- orthorhombic Cr2MnMo3V6 [Cmmm, No. 65], +1.2% uniaxial strain along [010]: DFT (r2SCAN) lattice parameter a 4.166 Å, lattice parameter b 12.76 Å, lattice parameter c 5.957 Å, calculated density 7.888 g/cm^3, average nearest-neighbor distance ⟨d_NN⟩ 2.541 Å, d_min(Mn–first shell) 2.520 Å
- orthorhombic As2Pd2Sr [Fmmm, No. 69]: PET-OMAD-S (machine-learned potential) modulus of rigidity (Hill average) 33.15 GPa, polycrystalline Young's modulus (Hill) 88.04 GPa, Poisson's ratio ν_H in the Hill approximation 0.328, isotropic aggregate V_P 4.105 km/s, S-wave velocity of the polycrystalline material 2.078 km/s, Debye temperature from elastic constants 257.7 K; vs expt.: As2Pd2Sr (ThCr2Si2-type, collapsed tetragonal, I4/mmm): Debye temperature 298 K (single crystal, calorimetric, low-temperature heat capacity)
- orthorhombic CoLiO2 [Pmmn, No. 59]: DFT (r2SCAN) largest normal-mode wavenumber at the simulation cell's Brillouin-zone center 654.4 cm⁻¹
- tetragonal Mo7Ti [P4/mmm, No. 123], -3% biaxial strain in the (001) plane, other dimensions held: DFT (r2SCAN) DOS within ~0.2 eV of E_F 0.460 states/eV per atom, total energy per atom referenced to zero strain 56.90 meV per atom, ⟨σ_∥⟩ (tension positive) -21.00 GPa
- hexagonal Ba2CuPdSb2 [P-6m2, No. 187]: DFT (PBEsol) DOS within ~0.2 eV of E_F 0.369 states/eV per atom, modulus of rigidity (Hill average) 27.64 GPa, polycrystalline Young's modulus (Hill) 70.90 GPa, elastic stiffness coefficient c11 108.0 GPa, elastic stiffness coefficient c12 55.97 GPa, elastic stiffness coefficient c13 27.19 GPa
- monoclinic BBiS4Sr [C2/m, No. 12], +1.2% biaxial strain in the (100) plane: rev-vdW-DF2 calculated smallest valence-to-conduction band gap at the same k-point 1.919 eV
- rhombohedral AgCdCl6NaPb [R3, No. 146]: DFT (r2SCAN) calculated density 4.187 g/cm^3, average nearest-neighbor distance ⟨d_NN⟩ 2.680 Å, lattice parameter a 6.980 Å, lattice parameter c 18.70 Å, mean Na–neighbor distance (6 nearest neighbors) 2.815 Å, mean Ag–neighbor distance (6 nearest neighbors) 2.781 Å
- rhombohedral Ga3O7V [R3m, No. 160], -1% biaxial strain in the (11-20) plane: GFN1-xTB (tight binding) volume per atom 11.8 Å^3/atom
- YScCu2Te4 [P2/m]: optB88-vdW calculated E_gap 0.28 eV
- BC8 Si, at 1.5 GPa: DFT (LDA) calculated E_gap 0.00 eV; vs expt.: Si (BC8, Ia-3) at ambient pressure: band gap 0.03 eV (direct)
- tetragonal Gd2InOSc [P4/mmm, No. 123]: DFT (PBEsol) (remark: not the ground state) net magnetization 2.84 μB per atom
- rhombohedral CNSiZr [R3m, No. 160]: MACE-MPA-0 (machine-learned potential) (remark: without LO-TO splitting) highest optical phonon frequency at Γ 605 cm⁻¹